DFT results

We ran HSE06 hybrid DFT on tetragonal PbTiO₃ (space group P4mm) and found that its calculated least direct gap is 3.98 eV.

When CaV₂O₆ (space group C2/m) is calculated with r2SCAN meta-GGA, the highest vibration at Γ, without the longitudinal shift is 1001 cm⁻¹, the scattering efficiency of the strongest Raman line between 700 and 1400 cm⁻¹ is 328.4 10⁻⁹ per cm and steradian, the share of the strongest Raman line between 700 and 1400 cm⁻¹ in the spectrum's area is 14 % and the scattering efficiency of all the Raman lines between 700 and 1400 cm⁻¹, longitudinal ones aside is 673.5 10⁻⁹ per cm and steradian. In experiments on it, the highest zone-centre phonon is 958 cm⁻¹ (powder, Raman spectroscopy).

We ran HSE06+D3 on ordered In₀.₇₅Al₁.₂₅O₃ (space group Ia3̄d) and found that its electronic permittivity is 3.48, its lowest optical vibration at Γ is 97 cm⁻¹ and its highest vibration at Γ, with the longitudinal shift is 924 cm⁻¹.

We ran PBEsol, from the optical spectrum on LiCu2Ge (space group Fm-3m) (wavelength: 633, thickness: 10) and found that its plasma energy of the free electrons is 7.66 eV.

When the (001) surface of Nd₂Rh₃Al₉ (space group Cmcm) is calculated with r2SCAN meta-GGA, the surface energy is 1.58 J/m2.

We ran strained cells' stresses (r2SCAN) on Cu₂CdSiSe₂S₂ (space group C2) and found that its longitudinal modulus, as AMSET was given it is 112 GPa.

We ran r2SCAN meta-GGA on Dy₆Ni₂Sn (space group Immm) and found that its mean ε2 of the transitions between bands from 800 to 2500 nm is 38.5, its mean absorption of a small sphere in water from 700 to 1350 nm is 5.7 μm² per μm³ and its mean absorption of a small sphere in water from 400 to 700 nm is 17.5 μm² per μm³.

When MnAl₃ (space group I4/mmm) is calculated with r2SCAN meta-GGA, the density is 3.94 g/cm³, the energy above competing phases is 2 meV/atom, the cohesive energy is 3.73 eV/atom and the states at Fermi level is 0.39 per eV per atom. Experiment gives MnAl3 (phase not stated) a density of 3.896 g/cm³ (X-ray).

We ran HSE06 hybrid DFT on Ba₂HfS₄ (space group I4/mmm) and found that its complexity factor of the holes in HSE06 is 3.2, its hole mass in HSE06, in the lightest direction is 0.55 mₑ, its hole mass in HSE06, in the heaviest direction is 1.60 mₑ, its least vertical distance from the holes' band to the next, near its edge, in HSE06 is 0.02 eV, its assured complexity factor of the holes in HSE06 is 3.1 and its assured density-of-states mass of the holes in HSE06 is 2.06 mₑ.

We ran r2SCAN meta-GGA on ScFeB₄ (space group Pbam) and found that its bulk modulus is 241 GPa.

We ran r2SCAN meta-GGA on Li₃PrS₃ (space group R3̄) and found that its volume is 20.9 Å³/atom.

We ran PBEsol+DMFT at 600 K with U = 6 eV on MnNbCl6 (space group P-31c) (u: 6.0, double counting: following, bands: pbesol, kelvin: 600) and found that its magnetic ions' share of the states at the poorer edge of the gap by DMFT, taken as 0 if there is no gap or a wide band sets it is 74 %.

When ordered GdI₀.₅Cl₂.₅ (space group Pm) is calculated with r2SCAN meta-GGA (remark: the magnetic order is undecided), the largest atomic moment is 6.98 μB, the magnetisation is 0.70 T and the lead of parallel spins over the best other order is 0.0 meV per magnetic atom.

We ran r2SCAN meta-GGA on the (001) surface of Cu₂MgSiTeSe₃ (space group Cm) (remark: may be polar) and found that its surface energy is 0.82 J/m2.

When Ba₄CaZr₅O₁₅ (space group P4/mmm) is calculated with G0W0 with spin-orbit coupling, the calculated band gap is 5.14 eV.

We ran r2SCAN meta-GGA on the (011̄5) surface of ScPd₄Al₃ (space group R3̄m) and found that its surface energy is 1.43 J/m2.

When Ba₁₂PtAu₆ (space group R3̄) is calculated with r2SCAN meta-GGA, the phonon-limited resistivity at 300 K along the best direction in r2SCAN is 140.42 μΩ cm.

When the (010) surface of BaZnTe₂O₇ (space group Ama2) is calculated with r2SCAN meta-GGA, the surface energy is 0.54 J/m2.

When NiGeO3 (space group R-3) is calculated with r2SCAN+U (remark: without scattering by spins), the lattice thermal conductivity along a at 300 K by the Boltzmann equation in r2SCAN+U is 18.88 W/(m K), the lattice thermal conductivity along b at 300 K by the Boltzmann equation in r2SCAN+U is 18.88 W/(m K), the lattice thermal conductivity along c at 300 K by the Boltzmann equation in r2SCAN+U is 16.77 W/(m K), the lattice thermal conductivity in its best direction at 300 K by the Boltzmann equation in r2SCAN+U is 18.88 W/(m K) and the mean lattice thermal conductivity with one isotope of each element at 300 K by the Boltzmann equation in r2SCAN+U is 18.61 W/(m K).

When the (010) surface of Na2NdP5O15 (space group Cc) is calculated with r2SCAN meta-GGA, the surface energy is 0.79 J/m2.

When NdZnSbO (space group P4/nmm) is calculated with HSE06 hybrid DFT, the volume is 20.9 Å³/atom.

When Ba2CuScO4 (space group P4/mmm) is calculated with r2SCAN0, the formation energy is -2.85 eV/atom.

When the (110) surface of Cs₃Ta(O₂)₄ (space group I4̄2m) is calculated with r2SCAN meta-GGA (remark: may be polar), the surface energy is 0.43 J/m2.

We ran r2SCAN meta-GGA on the (110) surface of ZrMn4Ga4Al4 (space group I4/mmm) and found that its work function is 4.17 eV.